C15 CaAl2 in No. 227 by DFT (r2SCAN) → atomic volume 21.2 Å^3/atom; vs experiment: volume 21.49 Å³/atom (diffraction)
MoReSe4 in No. 187 by DFT-LDA → atomic volume 19.5 Å^3/atom
LaCo2As2 in No. 139 by PET-OMat-S (machine-learned potential) → enthalpy of formation -0.75 eV per atom
Sr2ScTaO6 in C2/m by SevenNet-0+D3(BJ) (machine-learned potential) → G_Hill 46.93 GPa, Hill Young's modulus EH 127.7 GPa, Hill-averaged Poisson ratio 0.360, longitudinal sound velocity vl (polycrystalline) 5.855 km s⁻¹, polycrystalline shear wave velocity 2.739 km s⁻¹, elastic Debye temperature θD 388.5 K